Task: estimate the r2SCAN+rVV10 result for Fr₂BiCuCl₆ [Fm-3m].
Answer: field gradient Vzz (Fr) 0.00 ×10²¹ V/m², field gradient Vzz (Bi) 0.00 ×10²¹ V/m², field gradient Vzz (Cu) 0.00 ×10²¹ V/m², field gradient Vzz (Cl) 13.1 ×10²¹ V/m², field gradient's asymmetry (Cl) 0.00 and quadrupole coupling size (Cl) 25.9 MHz

Task: estimate the r2SCAN+U+rVV10 result for HgVBr₃ [P-1].
Answer: electrons per atom (filled shells, Hg 5d) 10, band centre from the Fermi level (filled shells, Hg 5d) -4.93 eV, electrons per atom (filled shells, V 3d) 3.5, band centre from the Fermi level (filled shells, V 3d) -2.83 eV, electrons per atom (filled shells, Br 4p) 5.4 and band centre from the Fermi level (filled shells, Br 4p) -3.51 eV

Q: What does r²SCAN give for Pd5Cu4Ga [P4/mmm]?
A: The colour CIELAB (L*) is 82, the colour CIELAB (a*) is 1, the colour CIELAB (b*) is 6 and the colour CIELAB (C*) is 6.

Task: estimate the r²SCAN result for IrZn₈Ga₂ [C2/m].
Answer: interband ε2 (0.5 eV) 62, interband ε2 (0.75 eV) 54, interband ε2 (1 eV) 43, interband ε2 (1.25 eV) 36, interband ε2 (1.5 eV) 31 and interband ε2 (2 eV) 29

Task: estimate the r2SCAN+rVV10 result for C4H7NO2S [P212121].
Answer: energy above hull 159 meV/atom, cohesive energy 4.43 eV/atom and density 1.67 g/cm³

Q: What does r²SCAN give for NaIO₃ (sodium iodate) [P6₃]?
A: The volume is 16.6 Å³/atom.
In experiments on NaIO3 (Pna21), the volume is 14.94 Å³/atom (diffraction).

Q: What does HSE give for ScTaNbO₆ [P4₂nm]?
A: The calculated band gap is 1.59 eV.

Q: What does r²SCAN give for Ba₃InZr₂O₉ [P-3m1]?
A: The field gradient Vzz (In) is -0.39 ×10²¹ V/m², the field gradient's asymmetry (In) is 0.00, the quadrupole coupling size (In) is 7.19 MHz, the highest NQR line (In) is 1.20 MHz, the field gradient Vzz (Zr) is 0.05 ×10²¹ V/m² and the field gradient's asymmetry (Zr) is 0.00.

Q: What does r2SCAN+U give for RbTlUCl₆ [P-31c]?
A: The magnetisation is 0.070 T.

Q: What does r²SCAN give for TlLuP₂S₆ [P2₁]?
A: The calculated band gap is 2.57 eV.

Task: estimate the r2SCAN+U+rVV10 result for Mn₂H₂I₇ [P1].
Answer: states at the Fermi level 0.18 per eV per atom

Task: estimate the r²SCAN result for Y3Ag2Zn4 [C2/m].
Answer: field gradient Vzz (Ag) 14.3 ×10²¹ V/m² and field gradient's asymmetry (Ag) 0.05

Task: estimate the r²SCAN result for CrNi₅ [P-62m].
Answer: net moment 0.92 μB/atom

Q: What does r2SCAN+U give for Sr₂Fe₂(PO₄)₃F₂ [P-1]?
A: The bulk over shear modulus is 1.83, the longitudinal sound speed is 5.67 km/s, the transverse sound speed is 3.19 km/s, the mean sound speed is 3.55 km/s, the Debye temperature is 451 K and the minimum lattice thermal conductivity is 1.2 W/(m K).

Task: estimate the HSE result for RaCaOsO₆ [P312].
Answer: calculated band gap 2.39 eV

Q: What does r²SCAN give for Ba₃CrN₃ [P6₃/m]?
A: The interband ε2 (3 eV) is 2.6 and the interband ε2 (5 eV) is 8.0.